{"formula": "Ba2OsAlO6", "sg": "Fm-3m", "xc": "MACE-MPA-0 (machine-learned potential)", "remark": "not the ground state", "longitudinal speed of sound in a polycrystal [km/s]": 5.765, "transverse speed of sound in a polycrystal [km/s]": 3.118, "elastic Debye temperature [K]": 443.1}
{"formula": "MoReS2Te2", "case": "sheet, +2.4% uniaxial strain along a shortest lattice vector, other dimensions held", "xc": "PBEsol", "remark": "doubtful", "work function [eV]": 3.73}
{"formula": "ScAlGa2N4", "sg": "R3m", "xc": "MACE-MPA-0 (machine-learned potential)", "bulk modulus [GPa]": 218}
{"formula": "CuNb", "sg": "R-3m", "xc": "PBE", "volume [Å³ per atom]": 15.5}
{"formula": "Ge3O8Zr", "sg": "P2/c", "case": "P2/c order with 50% unlike pairs", "xc": "PBEsol", "energy of formation [eV per atom]": -2.07}
{"formula": "ilmenite-type MnSnO3", "sg": "R-3", "xc": "mBJ", "largest spin moment on one atom [μB]": 4.611}
{"formula": "AlAs3In2", "sg": "Pm", "case": "-2.4% uniaxial strain along [100]", "xc": "r2SCAN", "computed band gap [eV]": 0.76}
{"formula": "Ge7Si4Sn", "sg": "Cm", "case": "-2.25% biaxial strain in the (010) plane", "xc": "PET-OMat-S (machine-learned potential)", "energy relative to the unstrained cell [meV/atom]": 11.19, "mean in-plane stress, positive in tension [GPa]": -3.424}
{"formula": "NbO5Ta", "sg": "I4mm", "xc": "WC", "computed band gap [eV]": 1.17}
{"formula": "AlB4InMn4", "sg": "Cmmm", "xc": "LAK", "density of states within about 0.2 eV of the Fermi level [states/eV per atom]": 0.372, "spin polarisation near the Fermi level [%]": -55.22, "largest spin moment on one atom [μB]": 2.942}
{"formula": "alpha-tungsten trioxide", "sg": "P4/nmm", "case": "+1.6% biaxial strain in the (001) plane", "xc": "r2SCAN", "volume [Å³ per atom]": 14.2, "observed": "unstrained WO3 (P4/nmm): volume = 13.83 Å³/atom (diffraction)"}
{"formula": "Br4Cd2F2Zn", "sg": "Pmmm", "xc": "PBEsol", "mean electron mass [electron masses]": 0.27}
{"formula": "zinc oxide", "sg": "P63/mmc", "xc": "LDA", "energy of formation [eV per atom]": -1.36, "observed": "ZnO (zincite, P63mc): formation enthalpy = -1.805 eV/atom (298 K)"}
{"formula": "C2PbSi2Sn", "sg": "P3m1", "xc": "PBEsol", "volume [Å³ per atom]": 16.9}
{"formula": "Te4TiV", "case": "sheet", "xc": "PBE", "density of states within about 0.2 eV of the Fermi level [states/eV per atom]": 0.564, "spin polarisation near the Fermi level [%]": 30.70, "largest spin moment on one atom [μB]": 1.206}
{"formula": "HfN5Ti2Zr2", "sg": "Immm", "case": "+1% biaxial strain in the (001) plane", "xc": "PBEsol", "density of states within about 0.2 eV of the Fermi level [states/eV per atom]": 0.389, "energy relative to the unstrained cell [meV/atom]": 3.687, "mean in-plane stress, positive in tension [GPa]": 5.319}
{"formula": "Cs2Zn3N2S", "sg": "P6/mmm", "xc": "PBE+D3(BJ)", "computed band gap [eV]": 0.40}
{"formula": "gallium selenide", "case": "sheet, +0.5% uniaxial strain along a shortest lattice vector", "xc": "PET-MAD-S 1.6 (machine-learned potential)", "remark": "without LO-TO splitting", "top optical phonon [cm⁻¹]": 300}
{"formula": "AlGa2P3", "sg": "I-4m2", "case": "-2.4% biaxial strain in the (001) plane", "xc": "PBE", "lowest optical phonon at the zone centre (negative if imaginary) [cm⁻¹]": 94.89}
{"formula": "Se4SnV", "sg": "P-3m1", "case": "-3.6% biaxial strain in the (0001) plane, other dimensions held", "xc": "LDA", "spin polarisation near the Fermi level [%]": 13.70, "largest spin moment on one atom [μB]": 0.790}
{"formula": "zinc-blende InP", "sg": "F-43m", "xc": "PBE", "shear modulus (Hill average) [GPa]": 31.31, "Young's modulus (Hill average) [GPa]": 79.89, "elastic constant C11 [GPa]": 86.73, "elastic constant C12 [GPa]": 45.65, "elastic constant C44 [GPa]": 41.54, "observed": "shear modulus = 33 GPa, Young's modulus = 89 GPa, C11 = 102.2 GPa (zinc-blende, single crystal, 298 K, average of three measurements, ultrasound velocity), C12 = 57.6 GPa (single crystal, 298 K), C44 = 46 GPa"}
{"formula": "CPtSiSn", "sg": "P3m1", "xc": "LDA", "density of states within about 0.2 eV of the Fermi level [states/eV per atom]": 0.424}
{"formula": "GaInS2", "case": "sheet", "xc": "HSE06@PBE", "computed smallest direct gap [eV]": 2.845}
{"formula": "lutetium tantalate", "sg": "P2/c", "case": "-0.75% uniaxial strain along [100]", "xc": "PBE", "remark": "doubtful: this method may have relaxed the cell to another structure than the given one", "lattice constant a [Å]": 4.969, "lattice constant b [Å]": 5.782, "lattice constant c [Å]": 5.261, "density [g/cm³]": 9.241, "mean distance to the nearest neighbour [Å]": 1.982, "shortest distance from O to its first shell of neighbours [Å]": 1.901, "observed": "LuTaO4 (M'-type fergusonite, P2/a, P2/c): a = 5.237, b = 5.424, c = 5.058 Å (ceramic, P2/a setting, powder XRD, on the paper's own axes); unstrained LuTaO4 (phase not stated): density = 9.75 g/cm³"}
{"formula": "NaInSe2", "sg": "R-3m", "case": "-1.2% uniaxial strain along [1-100]", "xc": "PET-OMat-S+D3(BJ) (machine-learned potential)", "energy relative to the unstrained cell [meV/atom]": 0.751, "uniaxial stress, positive in tension [GPa]": -0.844}
{"formula": "As2O6Sr", "sg": "P-31m", "xc": "PBE", "elastic constant C33 [GPa]": 141.5, "elastic constant C44 [GPa]": 42.77, "Poisson's ratio (Hill average)": 0.276, "longitudinal speed of sound in a polycrystal [km/s]": 6.298, "transverse speed of sound in a polycrystal [km/s]": 3.502, "elastic Debye temperature [K]": 493.9}
{"formula": "Rh2Si2Y", "sg": "I4/mmm", "case": "at 6 GPa", "xc": "r2SCAN", "remark": "without LO-TO splitting", "top optical phonon [cm⁻¹]": 482}
{"formula": "fcc silver", "xc": "GFN1-xTB (tight binding)", "shear modulus (Hill average) [GPa]": 22.05, "Young's modulus (Hill average) [GPa]": 62.09, "elastic constant C11 [GPa]": 131.3, "elastic constant C12 [GPa]": 103.7, "elastic constant C44 [GPa]": 30.15, "Poisson's ratio (Hill average)": 0.408, "observed": "shear modulus = 28 GPa (single crystal), Young's modulus = 80 GPa (bulk), C11 = 124 GPa (A1, single crystal, 298 K, adiabatic), C12 = 92 GPa (cubic, 298 K), C44 = 46 GPa (cubic, single crystal, 298 K), Poisson's ratio = 0.37 (fcc, 298 K)"}
{"formula": "Al3NAsSb", "sg": "P3m1", "case": "on the lattice of Ga3NAsSb", "xc": "HSE03", "computed band gap [eV]": 0.00}
{"formula": "GeSi5", "sg": "P-3m1", "xc": "GFN1-xTB (tight binding)", "remark": "without LO-TO splitting", "top optical phonon [cm⁻¹]": 454}
{"formula": "W3Ge2Si4", "sg": "Fmm2", "case": "+0.8% biaxial strain in the (010) plane", "xc": "r2SCAN", "remark": "doubtful", "density of states within about 0.2 eV of the Fermi level [states/eV per atom]": 0.095}
{"formula": "SeTe4Zn5", "sg": "R3m", "xc": "PBEsol", "computed smallest direct gap [eV]": 0.678}